DFT results

Task: estimate the PBEsol result for the (11-20) surface of h-MgO [P63/mmc] (7.0 Å film).
Answer: calculated lowest direct band-gap energy E_dir 3.045 eV
Measurements on bulk MgO (Fm-3m) find a band gap of 7.8 eV.

Q: What does HSE06 give for the (11-20) surface of Mg4TeSe3 [R3m] (8.7 Å film)?
A: The calculated lowest direct band-gap energy E_dir is 3.153 eV.

Q: What does GLLB-SC give for rutile-type silica (1 0 0) (8.5 Å film)?
A: The calculated lowest direct band-gap energy E_dir is 8.173 eV.
When bulk SiO2 (P42/mnm) is measured, the optical gap is 8.75 eV (single crystal, 290 K, optical absorption threshold).

Q: What does r²SCAN give for zinc-blende ZnTe (1 1 0) (17.5 Å film)?
A: The calculated lowest direct band-gap energy E_dir is 2.066 eV.
When bulk ZnTe (zinc blende, F-43m) is measured, the band gap is 2.25 eV.

Task: estimate the r²SCAN+D3(BJ) result for Sn2GeSi (11-20) [R3m, rhombohedral] (4.3 Å film, hydrogen-capped).
Answer: calculated lowest direct band-gap energy E_dir 2.189 eV

Q: What does HSE06@PBE give for the (110) surface of AlN [F-43m] (6.2 Å film)?
A: The calculated lowest direct band-gap energy E_dir is 3.986 eV.
In experiments on AlN (F-43m), the smallest direct gap is 5.93 eV (film, spectroscopic ellipsometry).

Q: What does PBEsol give for Nb2AsP (0 1 0) [Imm2, orthorhombic] (3.4 Å film) (remark: doubtful: the gap is so narrow that the bands may be crossed or inverted)?
A: The calculated lowest direct band-gap energy E_dir is 0.063 eV.

Task: estimate the HSE06@PBE result for In2AlSb3 (11-20) [P3m1, trigonal] (9.1 Å film).
Answer: calculated lowest direct band-gap energy E_dir 1.577 eV

Q: What does PBE give for tin dioxide [P3121, trigonal]?
A: The calculated lowest direct band-gap energy E_dir is 1.834 eV.
In experiments on SnO2 (P42/mnm), the band gap is 3.5 eV (n-type electrode).

Task: estimate the RPBE result for the (101) surface of PtS [P42/mmc] (12.2 Å film).
Answer: calculated lowest direct band-gap energy E_dir 0.494 eV
Experimentally, bulk PtS (P42/mmc) has a band gap of 0.64 eV (thermal gap).

Task: estimate the PBE result for a sheet of NaLiNb2Br12 [Pc] (1 layer).
Answer: calculated lowest direct band-gap energy E_dir 1.475 eV

Task: estimate the PBE0@PBE result for vacancy-ordered double perovskite cesium hexabromoplatinate (1 1 0) (3.8 Å film).
Answer: calculated lowest direct band-gap energy E_dir 3.741 eV
When bulk Cs2PtBr6 (Fm-3m) is measured, the optical gap is 1.88 eV (powder).

Task: estimate the HSE06@PBE result for the (11-20) surface of KO3Cl phase II [R3m] (8.6 Å film).
Answer: calculated lowest direct band-gap energy E_dir 7.018 eV
In experiments on bulk KO3Cl (P21/m), the band gap is 8.0 eV (reflection and photoemission yield spectra).

Task: estimate the PBEsol result for TiGeO4 [I41/a, tetragonal].
Answer: calculated lowest direct band-gap energy E_dir 2.679 eV

Q: What does WC give for diamond cubic Si [Fd-3m]?
A: The calculated lowest direct band-gap energy E_dir is 2.536 eV.
Measurements on it find a smallest direct gap of 3.4 eV (298 K, at Γ).

Task: estimate the rVV10 result for B1 calcium selenide.
Answer: calculated lowest direct band-gap energy E_dir 2.940 eV
As measured, CaSe (Fm-3m) has a smallest direct gap of 4.9 eV (NaCl type, single crystal, 2 K, direct gap at X point).